Calculated properties

According to r2SCAN meta-GGA, TaAlRu<sub>2</sub> (P4/mmm, tetragonal) has an energy of formation of -0.7 eV/atom. According to DFT (PBE), MoCoAgCu (F-43m, cubic) (remark: doubtful: it includes the strain energy of another functional's geometry) has an energy of formation of 0.4 eV/atom. According to r2SCAN meta-GGA, TaSi2C3 (P3m1) has an energy of formation of -0.1 eV/atom. At the AM05 level, 3R-CaSi2 (R-3m) shows an energy of formation of -0.4 eV/atom. In experiments on CaSi2 (6-layer polytype, R-3m), the formation enthalpy is -113.4 kJ/mol (powder, 298 K, Knudsen effusion mass spectrometry and microbalance). At the DFT (PBE) level, NbRuPtCu (P4mm, tetragonal) (remark: doubtful: it includes the strain energy of another functional's geometry) shows an energy of formation of -0.3 eV/atom. According to r2SCAN meta-GGA, TiSe<sub>2</sub> (I4<sub>1</sub>/amd, tetragonal) has an energy of formation of -1.1 eV/atom. According to DFT (PBEsol), NbIr<sub>2</sub>Al (P4/mmm, tetragonal) has an energy of formation of -0.8 eV/atom. At the DFT (PBEsol) level, B19 MoPt shows an energy of formation of -0.4 eV/atom. According to r2SCAN meta-GGA, TiTaAl<sub>2</sub> (I4/mmm, tetragonal) has an energy of formation of -0.4 eV/atom. According to DFT (PBE), Mo<sub>3</sub>Al (Immm, orthorhombic) (remark: doubtful: it includes the strain energy of another functional's geometry) has an energy of formation of -0.1 eV/atom. At the DFT (PBEsol) level, CuRh<sub>3</sub> (Pm-3m, cubic) shows an energy of formation of 0.1 eV/atom. At the DFT (PBE) level, Sn<sub>3</sub>PbTe<sub>4</sub> (Pm-3m, cubic) shows an energy of formation of -0.3 eV/atom. At the DFT (PBE) level, antifluorite Li<sub>2</sub>S (Fm-3m, cubic) shows an energy of formation of -1.4 eV/atom. Experimentally, it has a formation enthalpy of -446 kJ/mol (298 K). According to DFT-LDA, NaN3 (R-3m) has an energy of formation of -0.5 eV/atom. Measurements on NaN3 (R-3m) find a formation enthalpy of 21.7 kJ/mol (298.15 K). At the DFT (PBEsol) level, HfNbC<sub>2</sub> (P4/mmm, tetragonal) (1 + 1 superlattice) shows an energy of formation of -0.8 eV/atom. According to DFT-LDA, InGaNAs (R3m, rhombohedral) (remark: doubtful: it includes the strain energy of another functional's geometry) has an energy of formation of 0.1 eV/atom. According to r2SCAN meta-GGA, MoSi2C3 (P3m1) has an energy of formation of 0.0 eV/atom. At the rev-vdW-DF2 level, CaSn<sub>2</sub>Sb<sub>2</sub> (P-3m1, trigonal) (remark: doubtful: it includes the strain energy of another functional's geometry) shows an energy of formation of -0.3 eV/atom. At the PET-OMAD-S (machine-learned potential) level, Hf<sub>3</sub>TiN<sub>4</sub> (P4/mmm, tetragonal) shows an energy of formation of -1.9 eV/atom. At the r2SCAN meta-GGA level, NbGa<sub>3</sub> (I4/mmm, tetragonal) shows an energy of formation of -0.3 eV/atom. At the PET-OMat-S (machine-learned potential) level, TaNb<sub>2</sub>C<sub>3</sub> (P-3m1, trigonal) shows an energy of formation of -0.6 eV/atom. According to DFT (PBE), B2 TiRu (Pm-3m) has an energy of formation of -0.8 eV/atom. Experimentally, it has a formation enthalpy of -154 kJ/mol (calorimetry). According to SCAN, zinc-blende LiI (F-43m) has an energy of formation of -1.5 eV/atom. When LiI (cubic, Fm-3m) is measured, the formation enthalpy is -271 kJ/mol. According to MACE-MPA-0 (machine-learned potential), RuRhAgTi (F-43m, cubic) has an energy of formation of -0.1 eV/atom. According to DFT (PBEsol), W2VN3 (P-6m2) has an energy of formation of -0.7 eV/atom. According to DFT (PBEsol), HfTaNbC3 (I4mm) has an energy of formation of -0.8 eV/atom. According to PET-OMat-S (machine-learned potential), InCu<sub>2</sub>Sn (P-6m2, hexagonal) has an energy of formation of 0.0 eV/atom. According to PET-OMAD-S (machine-learned potential), SrGe2 (P-3m1) has an energy of formation of -0.5 eV/atom. According to PET-OMAD-S (machine-learned potential), TiTa<sub>2</sub>Ru<sub>3</sub> (P4/mmm, tetragonal) has an energy of formation of -0.5 eV/atom. According to DFT (PBEsol), Rh<sub>2</sub>CuAl (P4/mmm, tetragonal) has an energy of formation of -0.5 eV/atom. According to DFT (PBEsol), Hf<sub>4</sub>Ni<sub>4</sub>SnGe<sub>3</sub> (P-43m, cubic) has an energy of formation of -0.8 eV/atom. According to DFT (PBEsol), delafossite InCuO<sub>2</sub> has an energy of formation of -1.2 eV/atom.